DFT results

crystal  symmetry  system  experimental value  method  remark  result
BiTeI  -  two-dimensional structure, under an in-plane biaxial strain of -1%  -  DFT-r2SCAN  -  strain energy per atom 1.616 meV atom⁻¹; mean in-plane stress (σxx + σyy)/2 (negative in compression) -0.405 N/m
GeHfO4  P321  -  -  LAK  doubtful  mh* (harmonic average over directions) 3.395 mₑ
hexagonal WSi2  P6222  -  WSi2 (I4/mmm): volume 13.48 Å³/atom (diffraction)  PET-OMat-S (machine-learned potential)  -  average volume per atom 14 Å³/atom
SnO  Pmn2₁  P = 1 GPa  SnO (tetragonal, P4/nmm) at ambient pressure: density 6.45 g/cm³ (298 K)  rVV10  -  unit-cell parameter a 3.399 Å; length of lattice vector b 5.811 Å; c 3.805 Å; mass per unit volume 5.953 g/cm³; average nearest-neighbor distance 2.167 Å; shortest bond length from Sn to its first coordination sphere 2.167 Å
rhombohedral Bi  R3̄m  P = 4.5 GPa  -  DFT-PBE  doubtful  electronic density of states near the Fermi level (within about 0.2 eV) 0.065 states/eV per atom; direction-averaged Drude plasma frequency 2.674 eV; Drude ħω_p (ab-plane component) 2.983 eV; Drude plasma energy ħω_p along the c axis 1.910 eV; direction-averaged ρλ 57.80 10⁻¹⁶ Ω m²; basal-plane resistivity scaling figure of merit (ρ0λ) 47.89 10⁻¹⁶ Ω m²
InTiO₃  R3c  -  -  WC  doubtful: it includes the strain energy of another functional's geometry  E_f -2.2 eV/atom
MoRh  R-3m  -  MoRh (phase not stated): band gap 0 eV (a metal, no gap)  DFT-PBEsol  -  calculated VBM–CBM gap 0.0 eV
fluorite-type Sn₂Pt  -  -  -  DFT-r2SCAN  without LO-TO splitting  highest optical phonon frequency at Γ 142 cm⁻¹